Computed values

compound  symmetry  case  method  remark  calculated minimum direct band gap [eV]  measured
KAg2SbS4  I-42m  -  HSEsol  -  2.33  -
AsK3Nb2Se11  Cc  r2SCAN+rVV10 optimized structure  LC-ωPBE  -  6.58  -
Cs2Hg3S4  Ibam  r2SCAN+rVV10 optimized structure  HLE17  -  2.50  band gap 2.81 eV (direct)
cubic antimony(III) oxide  -  -  r2SCANh  -  4.52  Sb2O3 (Pccn): optical gap 3.32 eV (taking the transition as direct, at an unstated temperature, by diffuse reflectance, on a powder)
RuIn3  P42/mnm  -  HSE06  -  1.10  -
tetragonal magnesium fluoride  -  -  revPBE+D3  -  7.14  band gap 12.4 eV (reflectance)
Eu2O2(SO4)  C2/c  -  B3LYP  -  2.82  -
CsErSe3Zn  Cmcm  -  B3LYP  4f levels left out  3.43  optical gap 2.56 eV (for the face normal to the 10.9 Å axis, at an unstated temperature, by optical absorption, on a single crystal)
BaNaO9P3  P2_12_12_1  at the r²SCAN equilibrium geometry  evGW0  -  9.66  -
KTA (potassium titanyl arsenate)  -  -  r2SCANh  -  4.60  optical gap 3.15 eV (along c, polarized transmission)
neodymium zirconate  Fd-3m  -  HSE06+D3  4f levels left out  5.22  -
rock-salt CaO  Fm-3m  on the r2SCAN structure  G0W0@r2SCAN  -  6.90  smallest direct gap 7.08 eV (assigned to Γ though others put the least direct gap at X, at an unstated temperature)
tetragonal Na3SbS4  P-421c  -  HSE06+D3  -  3.15  -
ClO3PbV  Pnma  r2SCAN+rVV10 optimized structure  CAM-B3LYP  -  6.24  band gap 2.25 eV (powder, diffuse reflectance)
lithium zinc phosphate  Cc  -  r2SCAN0  -  7.52  -
SrHI3O9  P21/c  -  HSE06+D3  -  4.68  -
columbite-type nickel niobate  -  -  HSE06  -  4.56  band gap 2.2 eV (columbite-type orthorhombic)
tetragonal thallium indium diselenide  -  r2SCAN+rVV10 optimized structure  DD-RSH-CAM with spin-orbit coupling  -  1.01  smallest direct gap 1.36 eV (TlSe type, single crystal, forbidden direct transition, extrapolated to zero pressure, optical absorption)
cesium tin iodide  Pnma  -  HSE06, corrected for spin-orbit coupling  it relaxed far from the starting structure  0.86  -
alpha-vanadium(V) oxide  -  -  r2SCAN0  -  5.00  smallest direct gap 2.3 eV (powder, diffuse reflectance)
alpha-iron tetraphosphide  P2_1/c  at the r²SCAN equilibrium geometry  LC-ωPBE  -  6.73  band gap 0.32 eV (monoclinic, 300 K, thermal gap, twice the resistivity activation energy, resistivity vs temperature)
Tl3AsS4  Pnma  -  HSE06, corrected for spin-orbit coupling  -  2.60  band gap 1.8 eV
arsenic triiodide  R-3  r2SCAN+rVV10 optimized structure  TASK  -  2.75  -
γ-silver(I) tungstate  -  at the r²SCAN equilibrium geometry  DD-r2SCANH with spin-orbit coupling  -  4.10  band gap 3.21 eV (powder, diffuse reflectance)